DFT results

Ba2Nb2O7 [Cmc21]
functional: SevenNet-l3i5 (machine-learned potential)
lowest optical-branch frequency at the BZ center (negative for an imaginary mode): 18.48 cm-1

TiAgAl2 [Fm-3m]
functional: PBE
lowest optical-branch frequency at the BZ center (negative for an imaginary mode): 146.1 cm-1

Sr3Ti2SnO9 [P4/mmm]
functional: PBE
lowest optical-branch frequency at the BZ center (negative for an imaginary mode): -180.4 cm-1
orientationally averaged electronic relative permittivity εr,∞: 5.426
n∞ (orientational average): 2.329
birefringence Δn (ne − no): -0.031

Al6N5As [P3m1]
functional: PET-OMat-S (machine-learned potential)
lowest optical-branch frequency at the BZ center (negative for an imaginary mode): 23.86 cm-1

heazlewoodite-type Ni3Se2, biaxially strained by -1.5% in the (0001) plane, cell otherwise fixed
functional: LDA
lowest optical-branch frequency at the BZ center (negative for an imaginary mode): 163.8 cm-1

NaAgAs [P63/mmc]
functional: PET-MAD-S 1.6 (machine-learned potential)
lowest optical-branch frequency at the BZ center (negative for an imaginary mode): -59.18 cm-1

Li2PbSrH6 [P4/mmm]
functional: PET-OMat-S (machine-learned potential)
lowest optical-branch frequency at the BZ center (negative for an imaginary mode): -206.4 cm-1

MnPt2Co [P3m1]
functional: PET-OMat-S (machine-learned potential)
remark: not the ground state
lowest optical-branch frequency at the BZ center (negative for an imaginary mode): 42.14 cm-1

Rh2O3 [R-3c], +3% biaxial strain in the (0001) plane, other dimensions held
functional: PBEsol
lowest optical-branch frequency at the BZ center (negative for an imaginary mode): 181.2 cm-1

Ti2SeS [P-6m2]
functional: PET-OMat-S (machine-learned potential)
lowest optical-branch frequency at the BZ center (negative for an imaginary mode): 201.1 cm-1

MgNiCr4O8 [F-43m]
functional: rigid-ion Morse (force field)
lowest optical-branch frequency at the BZ center (negative for an imaginary mode): 161.2 cm-1

rock-salt KF, (001) biaxial strain, ε = +2.4%
functional: LDA
lowest optical-branch frequency at the BZ center (negative for an imaginary mode): 174.4 cm-1

wurtzite GaSb [P63mc]
functional: PBEsol+D3(BJ)
lowest optical-branch frequency at the BZ center (negative for an imaginary mode): 32.01 cm-1

BaPd2Bi2 [P4/mmm]
functional: rev-vdW-DF2
lowest optical-branch frequency at the BZ center (negative for an imaginary mode): -33.31 cm-1

L12 PtFe3
functional: PBE
lowest optical-branch frequency at the BZ center (negative for an imaginary mode): 127.6 cm-1

YSc4N5 [R-3m]
functional: PET-MAD-S 1.6 (machine-learned potential)
lowest optical-branch frequency at the BZ center (negative for an imaginary mode): 117.1 cm-1

4H-Ge, (0001) biaxial strain, ε = -1.5%
functional: PBE
lowest optical-branch frequency at the BZ center (negative for an imaginary mode): 47.15 cm-1

Hf2ZrSSe5 [P3m1]
functional: MACE-MPA-0+D3(BJ) (machine-learned potential)
lowest optical-branch frequency at the BZ center (negative for an imaginary mode): 17.77 cm-1

NbCl2Br2 [Cm]
functional: PBE+D3(BJ)
lowest optical-branch frequency at the BZ center (negative for an imaginary mode): 40.35 cm-1

MoSe2, 2D sheet, +0.5% uniaxial strain along the shortest lattice vector
functional: PBEsol
lowest optical-branch frequency at the BZ center (negative for an imaginary mode): 167.6 cm-1

wurtzite ZnO [P63mc], -2% uniaxial strain along [11-20]
functional: PET-MAD-S 1.6 (machine-learned potential)
lowest optical-branch frequency at the BZ center (negative for an imaginary mode): 89.87 cm-1

rutile-type RuO2, -1% axial strain in the [001] direction
functional: GFN1-xTB (tight binding)
lowest optical-branch frequency at the BZ center (negative for an imaginary mode): 163.5 cm-1

Y2TaNbO8 [P2]
functional: SevenNet-0 (machine-learned potential)
lowest optical-branch frequency at the BZ center (negative for an imaginary mode): 110.2 cm-1

LiBr [P63/mmc], (10-10) biaxial strain, ε = -1%
functional: PBE
lowest optical-branch frequency at the BZ center (negative for an imaginary mode): 72.35 cm-1
orientationally averaged electronic relative permittivity εr,∞: 3.463
experiment: unstrained LiBr (Fm-3m): electronic permittivity 3.17

zinc-blende CdTe [F-43m], -3% biaxial strain in the (001) plane
functional: PBEsol
lowest optical-branch frequency at the BZ center (negative for an imaginary mode): 144.3 cm-1

B3 AlSb, -0.8% axial strain in the [110] direction
functional: r²SCAN
lowest optical-branch frequency at the BZ center (negative for an imaginary mode): 314.3 cm-1
orientationally averaged electronic relative permittivity εr,∞: 10.19
experiment: unstrained AlSb (cubic, F-43m): electronic permittivity 10.24

KNbO3 [Pm-3m]
functional: LDA
lowest optical-branch frequency at the BZ center (negative for an imaginary mode): -135.7 cm-1

InGa2AlS6 [Cm]
functional: MACE-MPA-0+D3(BJ) (machine-learned potential)
lowest optical-branch frequency at the BZ center (negative for an imaginary mode): 61.75 cm-1

SiGe [P3m1], +2% biaxial strain in the (10-10) plane
functional: PET-MAD-S 1.6 (machine-learned potential)
lowest optical-branch frequency at the BZ center (negative for an imaginary mode): 69.48 cm-1

tetragonal CsO2 [I4/mmm], (001) biaxial strain, ε = -2.4%
functional: LDA
lowest optical-branch frequency at the BZ center (negative for an imaginary mode): 177.9 cm-1

NiSi [Pmmn], (001) biaxial strain, ε = -0.75%
functional: PET-OMat-S (machine-learned potential)
lowest optical-branch frequency at the BZ center (negative for an imaginary mode): 187.4 cm-1

Ni2TeCS2 [P21]
functional: PET-OMat-S (machine-learned potential)
lowest optical-branch frequency at the BZ center (negative for an imaginary mode): 49.30 cm-1